How well do first-principles methods describe C6H3I3 (P212121)?

Volume
- expt.: 18.62 Å³/atom (161 K, diffraction)
- calculated, rev-vdW-DF2: 18.76 Å³/atom
- calculated, r²SCAN+rVV10: 18.3 Å³/atom
- calculated, PET-MAD-S 1.6+D3(BJ) (machine-learned potential): 18.46 Å³/atom
- calculated, HSE06+D3: 19.93 Å³/atom
- calculated, r²SCAN+D3(BJ): 18.72 Å³/atom
- calculated, rVV10: 18.19 Å³/atom